{"compound": "A15 Ti3Ir", "observed": "volume 15.71 Å³/atom (diffraction)", "method": "r2SCAN", "volume [Å³/atom]": 15.6}
{"compound": "HgO2", "space_group": "Pa-3", "observed": "HgO2 (Pbca): volume 14.62 Å³/atom (diffraction)", "method": "LDA", "volume [Å³/atom]": 13.3}
{"compound": "Mg3ZrIr4", "space_group": "Im-3m", "method": "PBEsol", "volume [Å³/atom]": 15.3}
{"compound": "ZrP2", "space_group": "P6/mmm", "observed": "ZrP2 (Pnma): volume 16.69 Å³/atom (diffraction)", "method": "PBEsol", "volume [Å³/atom]": 15.9}
{"compound": "InGa3VSb5", "space_group": "R3m", "method": "PET-OMat-S (machine-learned potential)", "volume [Å³/atom]": 31.3}
{"compound": "La3Fe6SiGe2", "space_group": "C2/m", "method": "r2SCAN", "volume [Å³/atom]": 19.3}
{"compound": "Fe3Al", "space_group": "Fm-3m", "method": "SevenNet-0 (machine-learned potential)", "volume [Å³/atom]": 11.8}
{"compound": "gamma-Mg2SiO4", "observed": "volume 9.36 Å³/atom (diffraction)", "method": "rigid-ion Morse (force field)", "volume [Å³/atom]": 9.7}
{"compound": "Pb3Ge2Sn", "space_group": "Imm2", "method": "PBEsol", "volume [Å³/atom]": 33.6}
{"compound": "GaAl2SbAs2", "space_group": "Imm2", "method": "PET-OMAD-S (machine-learned potential)", "volume [Å³/atom]": 24.7}
{"compound": "Ru2CuAl3", "space_group": "Cmmm", "system": "at 2.5 GPa", "method": "r2SCAN+SOC", "volume [Å³/atom]": 12.9}
{"compound": "HfSnS2Te2", "space_group": "P3m1", "method": "rVV10", "volume [Å³/atom]": 27.8}
{"compound": "CsRbLi2I4", "space_group": "Imm2", "system": "+1% biaxial strain in the (100) plane", "method": "PBEsol", "volume [Å³/atom]": 40.2}
{"compound": "Nb5WC3N3", "space_group": "P3m1", "method": "PBEsol", "volume [Å³/atom]": 10.6}
{"compound": "Na3InI2Cl4", "space_group": "P-1", "system": "+2% biaxial strain in the (001) plane", "method": "r2SCAN", "volume [Å³/atom]": 30.2}
{"compound": "HfPtSi", "space_group": "F-43m", "system": "+2% uniaxial strain along [001]", "observed": "unstrained HfPtSi (Pnma): volume 15.91 Å³/atom (diffraction)", "method": "PET-MAD-S 1.6 (machine-learned potential)", "volume [Å³/atom]": 18.7}
{"compound": "YSc4InN6", "space_group": "Pmmm", "method": "HSE06", "volume [Å³/atom]": 12.1}
{"compound": "Co4Ni", "space_group": "Immm", "system": "+1.2% biaxial strain in the (100) plane", "method": "HSE06", "volume [Å³/atom]": 12.0}
{"compound": "AlGa2PAs2", "space_group": "I-4m2", "method": "SevenNet-l3i5 (machine-learned potential)", "volume [Å³/atom]": 22.6}
{"compound": "Ga2AlNP2", "space_group": "I-4m2", "system": "+1.5% uniaxial strain along [001]", "method": "PBEsol", "volume [Å³/atom]": 17.0}
{"compound": "Ta3NbAsBi3", "space_group": "Cm", "method": "PBEsol", "volume [Å³/atom]": 21.0}
{"compound": "Y6SnSiC2", "space_group": "Fm-3m", "method": "r2SCAN", "volume [Å³/atom]": 22.7}
{"compound": "Sr2AuSi", "space_group": "Amm2", "method": "PBEsol", "volume [Å³/atom]": 28.3}
{"compound": "Sr2O5I", "space_group": "C2", "method": "r2SCAN+D3(BJ)-ATM", "volume [Å³/atom]": 18.2}